Simulation summary

HSE predicts that the (100) surface of LaPt2ZnSi (P4/nmm) (4.2 Å film) (remark: doubtful: it includes the strain energy of another functional's geometry) has a surface energy of 1.12 J/m².
PET-OMat-S (machine-learned potential) gives a W dopant on a Sc site in NiAs-type ScTe (P6<sub>3</sub>/mmc, no. 194) (1 in 24) a substitution energy of 4.59 eV.
HSE predicts that the (100) surface of BaNb2O6 (Pbam) (9.1 Å film) has a computed smallest direct gap of 4.484 eV. Experiment gives bulk BaNb2O6 (C2221) a band gap of 3.77 eV (powder, diffuse reflectance).
GGA-PBEsol predicts that SnTeO<sub>5</sub> (C2/c, no. 15) has a median energy of the optical transitions of 6.506 eV.